Calculated properties

According to PET-MAD-S 1.6 (machine-learned potential), thortveitite (scandium disilicate) (2.5 GPa) has a cell volume per atom of 11 Å³ per atom. Experiment gives Sc2Si2O7 (C2/m) at ambient pressure a volume of 11.47 Å³/atom (diffraction).

According to r²SCAN, Ga$_{2}$Si$_{2}$Se$_{7}$ (No. 12) has a mass per unit volume of 4.399 g/cm³, a ⟨d$_{NN}$⟩ of 2.323 Å, a lattice parameter a of 10.07 Å, a unit cell dimension b of 9.996 Å, a unit-cell edge length c of 6.498 Å and an angle β between the conventional lattice vectors a and c of 120.2 degrees.